| Compound | Space group | System | Theory | Remark | Result | measured |
|---|---|---|---|---|---|---|
| CaAg2S2 | P-3m1 | at 20 GPa | GW (G₀W₀@HSE06) | - | strong-absorption onset (α = 10 μm⁻¹) 4.097 eV; reflectance at 589 nm 21.18 %; index of refraction at 589 nm 2.705; Im(ñ) at 589 nm 0.000; index of refraction at 193 nm 2.728; Im(ñ) at 193 nm 1.677 | - |
| In2Pu | Cmmm | - | LDA | not the ground state | total magnetic moment per atom 0.00 μ_B/atom | - |
| Pd3Si4 | C2/m | biaxially strained by +2% in the (001) plane, cell otherwise fixed | r2SCAN | doubtful | total energy per atom referenced to zero strain 11.42 meV per atom | - |
| ordered Mg0.5Zn0.5S | P-4m2 | +1.5% equibiaxial strain in (001) | evGW0@PBEsol | - | computed energy band gap 4.12 eV | - |
| AlGa2As2P | Imm2 | - | r2SCAN | doubtful | effective mass of electrons 0.36 m_e | - |
| GaScO3 | R-3 | using the ScAlO3 cell parameters | HSE06 | - | computed direct gap E_g,dir 6.725 eV | - |
| Ti7Rh | Fm-3m | - | rMS-RPBEl | - | formation enthalpy -0.07 eV atom⁻¹ | - |
| Sb2Te2Se | Immm | - | PBEsol+D3(BJ) | - | V/N 28.7 Å3/atom | Sb2Te2Se (R-3m): volume 30.32 Å³/atom (302 K, diffraction) |
| InSbS3Se | P1 | - | PBEsol | doubtful: it relaxed to a cell whose proportions differ from the given one's by over 8% | S-wave velocity of the polycrystalline material 1.370 km s⁻¹; Debye temperature from elastic wave velocities 150.0 K | - |
| B4P2AsSb | P3m1 | - | PET-OMat-S (machine-learned potential) | - | V/N 13.9 Å3/atom | - |
| SnPtMg2 | Cmc21 | - | PBEsol | - | V/N 19.8 Å3/atom | - |
| AlB2-type NbB2 | P6/mmm | - | MACE-MPA-0 (machine-learned potential) | - | lowest optical-branch frequency at the BZ center (negative for an imaginary mode) 354.4 1/cm | - |
| Ba3SrMg2Si4O14 | Cm | +3% uniaxial strain along [010] | B1WC | - | computed energy band gap 5.90 eV | - |
| GaScYN3 | Imm2 | at 2.5 GPa | r2SCAN | - | computed direct gap E_g,dir 2.024 eV | - |
| Ba4NiNbO8 | Cmmm | - | HSE06 | - | largest atomic spin magnetic moment 1.094 μ_B | - |
| wolframite TaInO4 | - | -0.5% equibiaxial strain in (001) | r2SCAN | - | V/N 12.1 Å3/atom | unstrained TaInO4 (P2/c): volume 11.98 Å³/atom (diffraction) |
| AgTaO3 | C2/m | at 3 GPa | PBEsol | - | computed energy band gap 1.64 eV | - |
| In2SiO5 | Pnma | - | HSE06 | - | computed direct gap E_g,dir 4.021 eV | - |
| SrZnSSe | R3m | - | MACE-MPA-0 (machine-learned potential) | - | lowest optical-branch frequency at the BZ center (negative for an imaginary mode) -35.66 1/cm | - |
| TiAlMo5 | Fmm2 | - | r²SCAN-L | - | density of states within about 0.2 eV of the Fermi energy 0.724 states/eV per atom | - |
| Na3SbO4 | I-43m | - | PBEsol | - | orientationally averaged effective hole mass (harmonic average) 2.220 m_e | - |
| Ti3TaCd2C2 | P3m1 | - | r2SCAN | - | density of states within about 0.2 eV of the Fermi energy 0.574 states/eV per atom; G_H 77.36 GPa; VRH Young's modulus 193.7 GPa; second-order elastic constant C11 263.2 GPa; second-order elastic constant C12 48.36 GPa; second-order elastic constant C13 80.52 GPa | - |
| In2NbVO8 | P2 | - | WC | doubtful: it includes the strain energy of another functional's geometry | formation enthalpy -2.19 eV atom⁻¹ | - |
| SnSb2Te4 | R-3m | uniaxial ε_[1-100] = +1.5%, ε_⊥ = 0 | evGW0@r²SCAN | - | computed energy band gap 0.42 eV | - |